Formula, Space group, System, Method, Remark, Volume [Å³ per atom], experiment
cubic perovskite SrFeO3, "Pm-3m, #221", uniaxial strain ε = +4.5% along [001], TM, -, 11, -
HfCrAg, "P4/nmm, #129", -, HSE06, -, 17, -
NbSnO4, "P213, #198", -, r2SCAN, -, 15, -
ScRhZn4, F-43m, -1.2% uniaxial strain along [001], BLYP, -, 15, -
TaSnS2Se2, P3m1, -, HSE06+D3(BJ), -, 21, -
TaVSn2, "I4mm, #107", at a pressure of 2 GPa, PET-OMAD-S (machine-learned potential), -, 20, -
Ti4CuAl5, "P-6m2, #187", -, r2SCAN, -, 16, -
Cs2MoOBr5, "I4mm, #107", biaxially strained by +1.5% in the (001) plane, HSE06, -, 37, -
K2TeSe3, "Cc, #9", -, r2SCAN, doubtful: it relaxed to a cell whose proportions differ from the given one's by over 8%, 35, -
CaSnSe2, "R-3m, #166", -, PBEsol, -, 26, -
HgSn2ZnTe4, "C2/m, #12", -, r2SCAN, -, 29, -
TiNiGa, "P-62m, #189", -, r²SCAN+SOC, -, 14, volume = 14.08 Å³/atom (diffraction)